First-principles data

Within rev-vdW-DF2, GePbSSe (space group #6) is found to have a unit cell dimension a of 4.384 Å, a unit cell dimension b of 4.040 Å, a c of 11.36 Å, a ρ_calc of 6.453 g cm⁻³, an average distance from each atom to its closest neighbor of 2.648 Å and a lattice angle β of the conventional cell of 90.00 °. Within r²SCAN, CN4Zr5 (space group #12) (under biaxial strain of +1% in the (100) plane) is found to have a unit cell dimension a of 10.78 Å, a unit cell dimension b of 3.298 Å, a c of 8.070 Å, a ρ_calc of 6.992 g cm⁻³, an average distance from each atom to its closest neighbor of 2.286 Å and a minimum distance from C to its nearest neighbors of 2.272 Å. V2TaMoP4 (space group P-6m2) (-2% biaxial strain in the (0001) plane) was studied in GGA-PBE, where its unit cell dimension a equals 3.152 Å, its c equals 25.98 Å, its ρ_calc equals 7.468 g cm⁻³, its average distance from each atom to its closest neighbor equals 2.413 Å, its minimum distance from Mo to its nearest neighbors equals 2.451 Å and its d_max from Mo to its first coordination shell equals 2.453 Å. Within GGA-PBE, S5TaV (space group #107) (2 GPa) is found to have a unit cell dimension a of 6.308 Å, a c of 10.84 Å, a ρ_calc of 3.020 g cm⁻³, an average distance from each atom to its closest neighbor of 2.214 Å, a minimum distance from Ta to its nearest neighbors of 2.240 Å and a d_max from Ta to its first coordination shell of 2.341 Å. Within GGA-PBE, trigonal tellurium (under biaxial strain of +2% in the (0001) plane) is found to have a unit cell dimension a of 4.601 Å, a c of 5.889 Å, a ρ_calc of 5.889 g cm⁻³, an average distance from each atom to its closest neighbor of 2.878 Å, a minimum distance from Te to its nearest neighbors of 2.878 Å and a d_max from Te to its first coordination shell of 3.560 Å. When unstrained Te (hexagonal-rhombohedral, metallic, P3121) is measured, the density is 6.24 g/cm³. When unstrained Te (trigonal chain structure, P3121) is measured, a = 4.451, c = 5.926 Å (x-ray diffraction). Within GGA-PBE, InPt6Sb (space group #123) is found to have a unit cell dimension a of 4.062 Å, a c of 8.130 Å, a ρ_calc of 17.42 g cm⁻³ and an average distance from each atom to its closest neighbor of 2.872 Å. Within GGA-PBE, Cu10ScSr (space group #191) (-1.5% axial strain in the [0001] direction) is found to have a unit cell dimension a of 5.108 Å, a c of 8.079 Å, a ρ_calc of 6.987 g cm⁻³, an average distance from each atom to its closest neighbor of 2.560 Å, a minimum distance from Sr to its nearest neighbors of 2.949 Å and a d_max from Sr to its first coordination shell of 3.280 Å. PdSi4Ti3 (space group #6) was studied in r²SCAN, where its unit cell dimension a equals 4.940 Å, its unit cell dimension b equals 3.669 Å, its c equals 6.548 Å, its ρ_calc equals 5.070 g cm⁻³, its average distance from each atom to its closest neighbor equals 2.464 Å and its lattice angle β of the conventional cell equals 90.10 °. A15 GaMo3 (space group #223) was studied in GGA-PBEsol, where its unit cell dimension a equals 4.915 Å, its ρ_calc equals 10.00 g cm⁻³, its average distance from each atom to its closest neighbor equals 2.530 Å, its minimum distance from Ga to its nearest neighbors equals 2.747 Å and its d_max from Ga to its first coordination shell equals 2.747 Å. In experiments on GaMo3 (Pm-3n), a = 4.943 Å (β-W type). Within GGA-PBEsol, Ti2TaHfSi4 (space group Pmmm) (-1% biaxial strain in the (001) plane) is found to have a unit cell dimension a of 3.600 Å, a unit cell dimension b of 4.373 Å, a c of 7.647 Å, a ρ_calc of 7.829 g cm⁻³, an average distance from each atom to its closest neighbor of 2.613 Å and a minimum distance from Hf to its nearest neighbors of 2.652 Å. Within r²SCAN, BaSrZr2O6 (space group P4/mmm) (+1.2% biaxial strain in the (001) plane) is found to have a unit cell dimension a of 4.228 Å, a c of 8.308 Å, a ρ_calc of 5.627 g cm⁻³, an average distance from each atom to its closest neighbor of 2.263 Å, a minimum distance from Sr to its nearest neighbors of 2.928 Å and a d_max from Sr to its first coordination shell of 2.990 Å. 10H-silicon carbide (space group #156) was studied in GGA-PBEsol, where its unit cell dimension a equals 3.079 Å, its c equals 25.18 Å, its ρ_calc equals 3.221 g cm⁻³, its average distance from each atom to its closest neighbor equals 1.885 Å, its minimum distance from C to its nearest neighbors equals 1.884 Å and its d_max from C to its first coordination shell equals 1.894 Å. Experiment gives it a = 3.08, c = 25.18 Å (10H). Experiment gives SiC (mixed 4H and 6H, P63mc) a density of 3.21 g/cm³ (ceramic, sintered with 1.5 wt% C added, about 0.6 wt% O in powder). Within GGA-PBEsol, Cd4MgSe2Te3 (space group #119) (+0.75% axial strain in the [110] direction) is found to have a unit cell dimension a of 4.497 Å, a c of 30.92 Å, a ρ_calc of 5.391 g cm⁻³, an average distance from each atom to its closest neighbor of 2.711 Å, a minimum distance from Mg to its nearest neighbors of 2.595 Å and a d_max from Mg to its first coordination shell of 2.595 Å. Within GGA-PBEsol, LaRu3Si2 (space group #191) (under biaxial strain of +2.4% in the (0001) plane) is found to have a unit cell dimension a of 5.744 Å, a c of 3.455 Å, a ρ_calc of 8.382 g cm⁻³, an average distance from each atom to its closest neighbor of 2.548 Å, a minimum distance from Si to its nearest neighbors of 2.394 Å and a d_max from Si to its first coordination shell of 2.394 Å. Experimentally, unstrained LaRu3Si2 (P6/mmm) has a = 5.676, c = 3.558 Å (powder XRD at room temperature). Ti3GeO8 (space group Cm) was studied in GGA-PBE, where its unit cell dimension a equals 12.14 Å, its unit cell dimension b equals 3.734 Å, its c equals 6.582 Å, its ρ_calc equals 4.001 g cm⁻³, its average distance from each atom to its closest neighbor equals 1.852 Å and its lattice angle β of the conventional cell equals 106.7 °. FeNbO6Sn2 (space group #123) was studied in GGA-PBEsol, where its unit cell dimension a equals 3.931 Å, its ρ_calc equals 6.648 g cm⁻³, its average distance from each atom to its closest neighbor equals 2.072 Å and its d_max from Fe to its first coordination shell equals 1.966 Å. Br5Cd2ClFe (space group #156) (under biaxial strain of -2.25% in the (0001) plane) was studied in rVV10, where its unit cell dimension a equals 3.834 Å, its c equals 18.75 Å, its ρ_calc equals 4.976 g cm⁻³, its average distance from each atom to its closest neighbor equals 2.720 Å, its minimum distance from Cl to its nearest neighbors equals 2.673 Å and its d_max from Cl to its first coordination shell equals 2.673 Å. Within GGA-PBE, CoIr2Ni5Si8 (space group #6) (6 GPa) is found to have a unit cell dimension a of 5.224 Å, a unit cell dimension b of 3.291 Å, a c of 11.57 Å, a ρ_calc of 8.025 g cm⁻³, an average distance from each atom to its closest neighbor of 2.289 Å and a minimum distance from Co to its nearest neighbors of 2.240 Å. Within r²SCAN, AlCCrTa (space group #164) is found to have a unit cell dimension a of 2.979 Å, a c of 13.20 Å, a ρ_calc of 8.903 g cm⁻³, an average distance from each atom to its closest neighbor of 2.217 Å, a minimum distance from Ta to its nearest neighbors of 2.156 Å and a d_max from Ta to its first coordination shell of 2.156 Å. Within GGA-PBEsol, Mg3O4Zn (space group #12) (ordered, space group C2/m, 42% unlike pairs) is found to have a unit cell dimension a of 9.904 Å, a unit cell dimension b of 2.991 Å, a c of 5.174 Å, a ρ_calc of 4.452 g cm⁻³ and an average distance from each atom to its closest neighbor of 2.104 Å. manganese sulfide (space group #36) was studied in GGA-PBE, where its unit cell dimension a equals 3.901 Å, its unit cell dimension b equals 6.632 Å, its c equals 6.402 Å, its ρ_calc equals 3.489 g cm⁻³, its average distance from each atom to its closest neighbor equals 2.368 Å and its minimum distance from S to its nearest neighbors equals 2.368 Å. Experimentally, MnS (rock salt, Fm-3m) has a density of 4.0546 g/cm³ (298 K, X-ray density). Within GGA-PBE, cadmium metastannate (space group #8) is found to have a unit cell dimension a of 14.34 Å, a unit cell dimension b of 3.263 Å, a c of 5.608 Å, a ρ_calc of 7.066 g cm⁻³, an average distance from each atom to its closest neighbor of 2.110 Å and a lattice angle β of the conventional cell of 90.72 °. In experiments on CdSnO3 (perovskite type, Pnma), the density is 7.615 g/cm³ (X-ray cell volume). Within PBE+D3(BJ), Bi3SbTe6 (space group #8) (under biaxial strain of +2% in the (100) plane) is found to have a unit cell dimension a of 19.84 Å, a unit cell dimension b of 4.444 Å, a c of 7.705 Å, a ρ_calc of 7.465 g cm⁻³, an average distance from each atom to its closest neighbor of 3.087 Å and a minimum distance from Bi to its nearest neighbors of 3.073 Å. Cd5HgS3Se3 (space group #8) (under biaxial strain of +1% in the (001) plane) was studied in GGA-PBEsol, where its unit cell dimension a equals 15.74 Å, its unit cell dimension b equals 4.268 Å, its c equals 9.934 Å, its ρ_calc equals 5.659 g cm⁻³, its average distance from each atom to its closest neighbor equals 2.564 Å and its minimum distance from Se to its nearest neighbors equals 2.618 Å. Within GGA-PBEsol, TiGeO4 (space group P21/c) (-4.5% uniaxial strain along [100]) is found to have a unit cell dimension a of 5.142 Å, a unit cell dimension b of 4.614 Å, a c of 5.293 Å, a ρ_calc of 5.243 g cm⁻³, an average distance from each atom to its closest neighbor of 1.888 Å and a minimum distance from O to its nearest neighbors of 1.862 Å. Within GGA-PBEsol, MgGa2S2Se2 (space group C2) (+1.5% biaxial strain in the (001) plane) is found to have a unit cell dimension a of 7.949 Å, a unit cell dimension b of 10.56 Å, a c of 5.523 Å, a ρ_calc of 3.857 g cm⁻³, an average distance from each atom to its closest neighbor of 2.358 Å and a minimum distance from Ga to its nearest neighbors of 2.299 Å. Within GGA-PBE, N3NbTi2 (space group #71) is found to have a unit cell dimension a of 3.041 Å, a unit cell dimension b of 4.311 Å, a c of 9.161 Å, a ρ_calc of 6.378 g cm⁻³, an average distance from each atom to its closest neighbor of 2.128 Å and a minimum distance from Ti to its nearest neighbors of 2.117 Å. Within GGA-PBE, Co4Hf4Si7 (space group #139) (under biaxial strain of +2% in the (001) plane) is found to have a unit cell dimension a of 13.11 Å, a c of 4.998 Å, a ρ_calc of 8.860 g cm⁻³, an average distance from each atom to its closest neighbor of 2.504 Å, a minimum distance from Si to its nearest neighbors of 2.388 Å and a d_max from Si to its first coordination shell of 2.868 Å. Experimentally, unstrained Co4Hf4Si7 (Co4Zr4Ge7 type, I4/mmm) has a = 12.73, c = 5.02 Å. Within r²SCAN, hcp Zn (space group P63/mmc) is found to have a unit cell dimension a of 2.592 Å, a c of 5.034 Å, a ρ_calc of 7.415 g cm⁻³, an average distance from each atom to its closest neighbor of 2.592 Å, a minimum distance from Zn to its nearest neighbors of 2.592 Å and a d_max from Zn to its first coordination shell of 2.592 Å. When it is measured, a = 2.665, c = 4.947 Å (293 K) and the density is 7133 kg/m³, or 7.133 g/cm³ (hcp, 298 K). Within r²SCAN, Au4InSn (space group #146) (8 GPa) is found to have a unit cell dimension a of 5.465 Å, a c of 13.05 Å, a ρ_calc of 15.07 g cm⁻³, an average distance from each atom to its closest neighbor of 2.778 Å and a mean distance d_avg of the 16 nearest atoms from the In site of 3.239 Å. Cd8S2Se3Te3 (space group #6) was studied in GGA-PBE, where its unit cell dimension a equals 7.707 Å, its unit cell dimension b equals 4.451 Å, its c equals 14.52 Å, its ρ_calc equals 5.276 g cm⁻³, its average distance from each atom to its closest neighbor equals 2.670 Å and its lattice angle β of the conventional cell equals 90.03 °. Within PBE+U, Cr2NaO8Rh3 (space group #160) is found to have a unit cell dimension a of 6.273 Å and a c of 14.60 Å.